Computed values

Al1 Cu1 (P-6m2, #187)
functional: DFT (PBEsol)
phonon-limited basal-plane resistivity at room temperature: 8.024 μΩ-cm
c-axis resistivity due to electron-phonon scattering at room temperature: 7.180 μΩ-cm
EPC constant λ: 0.249
electron mean free path (EMFP) at room temperature: 18.72 nm
measured: Al1 Cu1 (C2/m): resistivity = 11.4 μΩ cm

bromargyrite (silver bromide), at p = 8 GPa
functional: DFT (PBE)
volume: 21.7 Å3/atom
measured: AgBr (Fm-3m) at ambient pressure: volume = 24.04 Å³/atom (diffraction)

anti-CdI2-type tantalum hemicarbide
functional: rSCAN
calculated band gap Eg: 0.00 eV
measured: band gap = 0 eV (a metal, no gap)

N2 Ti1 Zr1 (R3m, #160)
functional: DFT (PBE)
E_f: -1.40 eV/atom